| crystal | space group | system | method | remark | calculated band gap [eV] | expt. |
|---|---|---|---|---|---|---|
| CrB2 | #71 | non-spin-polarized | r2SCAN | - | 0.0 | CrB2 (P6/mmm): band gap 0 eV (a metal, no gap) |
| HgAg2GeSe2S2 | #7 | - | HSE06 | - | 1.2 | - |
| β-MoAg2O4 | - | - | HSE06 | - | 3.6 | optical gap 3.38 eV (the highest of five samples, the lowest being 3.30 eV, at an unstated temperature, by diffuse reflectance, on a powder) |
| ScCsSe2 | #166 | - | HSE06 | - | 2.2 | - |
| MgCu2GeTe4 | #121 | - | HSEsol | - | 1.0 | - |
| Ta3NdO9 | #11 | - | HSE06 | 4f levels left out | 4.8 | - |
| ScVO4 | P2/c | - | DD-RSH-CAM | - | 4.2 | ScVO4 (I41/amd): optical gap 3.49 eV (77 K, lowest band of the luminescence excitation spectrum) |
| Mo4Sm2BaO16 | #15 | - | HSE06 | 4f levels left out | 4.8 | - |
| scheelite-type WBaO4 | #88 | - | HSE06 | - | 6.3 | - |
| CuHo2S | #63 | - | HSE06 | 4f levels left out | 0.0 | - |
| LiSbF6 | #225 | - | HSE06 | - | 7.6 | - |
| AuIrSe4 | P2/m | - | HSE06 | - | 0.6 | - |
| Ga7BiAg16B8S32 | #82 | - | r²SCANh | - | 2.1 | - |
| ScS | #194 | - | r2SCAN | - | 0.0 | ScS (Fm-3m): band gap 0 eV (a metal, no gap) |
| CaGa(HPO4)(PO4)·2H2O | #4 | - | r²SCAN+rVV10 | - | 5.2 | - |
| Al2CuAgTe4 | #82 | non-spin-polarized | HSE06+D3 | - | 2.3 | - |
| TiAl4O8 | #12 | - | HSE06 | - | 4.2 | - |
| Nb2Ba4O9 | #150 | - | HSE06 | - | 5.3 | - |
| Cu3TbTe3 | #58 | - | HSE06 | 4f levels left out | 0.9 | - |
| Al8CuLi7Rb16H48 | #12 | - | DD-r²SCANH with spin-orbit coupling | - | 4.2 | - |
| In2Mg2Se4S | #164 | - | HSE06 | - | 1.7 | - |
| Ruddlesden-Popper TiSr2O4 | - | - | an optimally tuned hybrid with spin-orbit coupling | - | 4.1 | band gap 3.33 eV (Ruddlesden-Popper n=1 layered perovskite, tetragonal, powder, UV-Vis diffuse reflectance) |
| ruarsite (RuAsS) | #14 | - | HSE06 | - | 1.6 | optical gap 1.2 eV (arsenopyrite type, 298 K, approximate, diffuse reflectance) |
| spinel In2CdSe4 | #227 | - | HSE06 | - | 1.1 | In2CdSe4 (α, P-42m): band gap 1.48 eV (indirect, optical absorption) |
| 2H delafossite AlAuO2 | - | - | r²SCAN+U+rVV10 | - | 1.0 | - |
| BiLaO3 | #15 | - | HSE06 | - | 4.2 | - |
| thiospinel Cr2MgS4 | - | - | HSE06 | - | 2.4 | - |
| WFe3Al2 | Cmmm | - | r2SCAN | - | 0.0 | - |
| ZrHfO4 | #2 | start: r²SCAN | GW (G0W0@r²SCAN) | - | 5.8 | - |
| Ag2In2SeS3 | C2 | - | DD-RSH-CAM with spin-orbit coupling | - | 1.8 | - |
| K3Ho(PO4)2 | P21/m | - | HSE06 | 4f levels left out | 7.0 | - |
| YCsGeS4 | #4 | - | HSE06 | - | 3.6 | - |